Computed values

At the SevenNet-l3i5 (machine-learned potential) level, ordered Sr0.5Ca0.5Se2 [P4/nbm, No. 125] shows a K0 of 39 GPa. At the HLE17 level, Ge substituting for N in CuPN2 [I-42d] (5% Ge) shows a net spin magnetic moment per cell of 1.015 μ_B and a max. atomic spin moment ms of 0.240 μ_B. According to PET-MAD-S 1.6 (machine-learned potential), Mg3Zr3Sc [Cmcm, No. 63] has a K0 of 51 GPa. According to PET-OMat-S (machine-learned potential), SrAuBi [P63mc, No. 186] has a volume of 30.2 Å^3/atom. In experiments on SrAuBi (P63/mmc), the volume is 28.80 Å³/atom (diffraction). At the BEEF-vdW level, a two-dimensional crystal of HfSn2S4Se2 [C2/m, No. 12] (1-layer-thick film) shows a formation energy per atom of -0.67 eV atom⁻¹. At the MACE-MPA-0 (machine-learned potential) level, CoSb2O6 [P-31m, No. 162] (remark: not the ground state) shows a Hill-averaged shear modulus GH of 57.67 GPa, a VRH Young's modulus of 149.6 GPa, a C11 of 263.4 GPa, a C12 of 117.9 GPa, a C13 of 63.56 GPa and a C33 of 151.3 GPa. According to GGA-PBEsol, Tl2ZrSe3 [P21/m, No. 11] has a volume of 27.1 Å^3/atom. At the PBEsol+SOC level, a Cr_Al center in AgAlTe2 [I-42d, No. 122] (site fraction 1/10) shows a net spin magnetic moment per cell of 3.045 μ_B, a max. atomic spin moment ms of 3.292 μ_B and a largest orbital moment magnitude on any atom of 0.042 μ_B. According to HISS, the (010) surface of Mg2CdTe3 [Cc] (20.5 Å film) has a conduction band minimum below the vacuum level of 3.36 eV. According to GGA-PBEsol, Ta2MoSi2 [P4/mbm] has a K0 of 230 GPa. At the MVS level, the (010) surface plane of TaRh2 [Cmmm, No. 65] (thickness t = 17.9 Å) shows a D(E) averaged from about 0.2 eV below to about 0.2 eV above EF of 0.508 states/eV per atom. According to GGA-PBEsol, the (100) surface plane of Cd4MnS4Se [I-4, No. 82] (thickness t = 9.2 Å) has a surface energy γ of 0.63 J/m^2. At the r2SCAN+SOC level, Sc4SbTe2S2 [C2/m, No. 12] shows a D(E) averaged from about 0.4 eV below to about 0.4 eV above EF of 0.334 states/eV per atom. At the GGA-PBEsol level, Co4Pt6Ni2Cu3Au [P1] shows a calculated band gap of 0.00 eV. According to MACE-MPA-0 (machine-learned potential), the (010) surface plane of U2CrN3 [Immm, No. 71] (thickness t = 5.5 Å) has a surface energy γ of 1.91 J/m^2. At the HSE level, Y2IrRh [Fm-3m, No. 225] shows a D(E) averaged from about 0.4 eV below to about 0.4 eV above EF of 0.296 states/eV per atom.